Computed values

Q: What does PBE give for a (10-11) slab of PdIr intermetallic [R-3m, No. 166] (4.7 Å thick layer)?
A: The work function φ is 5.25 eV.

When Sn (I41/amd) is measured, the work function is 4.42 eV.
Q: What does PBEsol give for a (110) slab of white tin (Sn) (10.3 Å thick layer)?
A: The work function φ is 4.26 eV.

Q: What does WC give for Pt2GeSi(100) [Pmn2_1, No. 31] (7.3 Å thick layer)?
A: The work function φ is 4.75 eV.

Q: What does PBE give for a neutral Te antisite on the Cd site in a sheet of PbCdTe2 (lead cadmium telluride) (36-atom host supercell) (remark: doubtful)?
A: The work function φ is 2.70 eV.